DFT results

formula & space group & case & method & mean atomic volume [Å³/atom] & experiment \\
\hline
rhombohedral Nb$_8$TaZr$_3$ & R3m, no. 160 & +1% biaxial strain in the (10-10) plane & DFT-r2SCAN & 19.8 & - \\
orthorhombic Cu$_3$Sr$_2$O$_5$ & Immm, no. 71 & - & DFT-PBEsol & 12.2 & - \\
monoclinic C$_2$I$_4$O$_2$Pt$_2$ & C2/c, no. 15 & at 2 GPa & rVV10 & 25.4 & - \\
cubic TiKCs$_2$F$_6$ & Fm$\bar{3}$m, no. 225 & - & PET-OMat-S (machine-learned potential) & 19.8 & volume = 18.93 Å³/atom (diffraction) \\
tetragonal Sn$_3$SeTe$_2$ & I4/mmm, no. 139 & at 3 GPa & DFT-r2SCAN & 29.0 & - \\
V3Se & I-42m & +4.5% uniaxial strain along [001] & PET-MAD-S 1.6 (machine-learned potential) & 13.8 & - \\
Fe6PtPd & Fm-3m & +0.5% uniaxial strain along [001] & MS2 & 12.8 & - \\
orthorhombic Nb$_2$MgS$_4$ & Imm2, no. 44 & at 4 GPa & DFT-r2SCAN & 17.8 & - \\